LAK predicts that cubic ScF3 has an energy of formation of -4.34 eV per atom. Measurements on it find a formation enthalpy of -389.4 kcal/mol (298 K).

HSE06 hybrid DFT gives WB4 (P63/mmc) an isotropic shear modulus of 237 GPa, an isotropic Young's modulus of 569 GPa, an isotropic Poisson's ratio of 0.200, an elastic constant C11 of 600 GPa, an elastic constant C12 of 129 GPa and an elastic constant C13 of 102 GPa.

revPBE+D3 gives m-LaNbO4 an energy of formation of -3.08 eV per atom.

r2SCAN+D4 gives stannite Cu2ZnGeSe4 a volume of 21.5 Å³ per atom. In the lab, Cu2ZnGeSe4 (I-42m) shows a volume of 21.73 Å³/atom (diffraction).

PBE+D3 gives rocksalt LiCl a volume of 16.0 Å³ per atom. Measurements on LiCl (Fm-3m) find a volume of 17.00 Å³/atom (diffraction).

SCAN gives lacunar spinel GaV4Se8 (F-43m) a spin moment of V of 1.28 μB.

QSGW predicts that KGaSnSe4 (I222) (on the r2SCAN+rVV10 structure) has a theoretical least direct gap of 3.88 eV. In experiments on KGaSnSe4 (γ, cubic, Pa-3), the band gap is 2.1 eV.

r2SCAN+D4 gives tetragonal KCuF3 (I4/mcm) a lattice constant a of 5.807 Å and a lattice constant c of 7.803 Å. When it is measured, a = 5.855, c = 7.85 Å (tetragonal distorted perovskite, 298 K, larger tetragonal cell, X-ray powder diffraction).

TASK gives P-phase NaNbO3 (on the r2SCAN structure) a theoretical least direct gap of 3.37 eV. When it is measured, the smallest direct gap is 4.45 eV (295 K, spectroscopic ellipsometry).

r2SCAN0 predicts that NaBa4Sb3O12 (Im-3m) has an energy of formation of -2.37 eV per atom.

revPBE+D3 predicts that ilmenite MgTiO3 has an electronic permittivity of 4.69.

revPBE predicts that marcasite-type RuSb2 has an energy of formation of -0.21 eV per atom. In experiments on RuSb2 (Pnnm), the formation enthalpy is -50.4 kJ/mol (give or take 0.016, by direct synthesis calorimetry).

r2SCAN+D4 predicts that 3C-SiC (F-43m) has a volume of 10.3 Å³ per atom. When it is measured, the volume is 10.35 Å³/atom (diffraction).

CAM-B3LYP gives MnI2 (P-3m1) (on the r2SCAN+U+rVV10 structure) a theoretical least direct gap of 6.31 eV. Measurements on MnI2 (P-3m1) find a band gap of 4.4 eV (film, 1 layer, scanning tunnelling microscopy and spectroscopy).

DFT-LDA gives Sr2SnSe5 (P21212) a volume of 25.3 Å³ per atom. Measurements on it find a volume of 26.99 Å³/atom (293 K, diffraction).

AM05 gives double hexagonal close-packed La an elastic constant C33 of 57.7 GPa, an elastic constant C44 of 15.9 GPa and an elastic constant C66 of 17.5 GPa.